{"compound": "monoclinic As₂SSc₃", "space_group": "C2/m", "method": "r²SCAN+SOC", "computed band gap [eV]": 0.00}
{"compound": "monoclinic AuSbSn₃(001) slab", "space_group": "P2₁/c", "system": "slab thickness = 12.0 Å", "method": "HSE06", "computed band gap [eV]": 0.00}
{"compound": "monoclinic As₂Se₃ (arsenic triselenide)", "space_group": "C2/m", "system": "freestanding sheet, 2 monolayers", "method": "r²SCAN+rVV10", "computed band gap [eV]": 0.82, "expt.": "As2Se3 (P21/c): band gap = 1.99 eV (an indirect gap, at 10 K, by electroabsorption, on a single crystal)"}
{"compound": "monoclinic Br₄I₂Rb₂Ti", "space_group": "C2/m", "method": "N12-SX", "computed band gap [eV]": 2.32}
{"compound": "rhombohedral CsSrBr₃ (cesium strontium bromide)", "space_group": "R3̄", "method": "TASK", "computed band gap [eV]": 7.79}
{"compound": "rhombohedral CuNi(101̄1) slab", "space_group": "R3̄m", "system": "slab thickness = 4.3 Å", "method": "HSE06", "computed band gap [eV]": 0.00}
{"compound": "Heusler AlCo₂Ta(110) slab", "system": "slab thickness = 8.3 Å", "method": "PBEsol+DMFT", "computed band gap [eV]": 0.00}
{"compound": "ThPt2", "space_group": "I4/mmm", "system": "(100) surface, 4.1 Å film", "method": "r²SCAN", "computed band gap [eV]": 0.00, "expt.": "bulk ThPt2 (I4/mmm): band gap = 0 eV (metallic, no gap)"}
{"compound": "orthorhombic PbSn₂Te₃", "space_group": "Immm", "method": "HSE06", "computed band gap [eV]": 0.47}
{"compound": "monoclinic ZnGeP₂ (zinc germanium phosphide)", "space_group": "C2", "method": "HSE06", "computed band gap [eV]": 0.92, "expt.": "ZnGeP2 (I-42d): band gap = 2.2 eV"}
{"compound": "tetragonal NiRuY₂", "space_group": "P4/mmm", "method": "r²SCAN", "computed band gap [eV]": 0.00}
{"compound": "SrCaHgP2", "space_group": "Cmc21", "system": "(100) surface, 8.5 Å film", "method": "HSE06", "computed band gap [eV]": 1.27}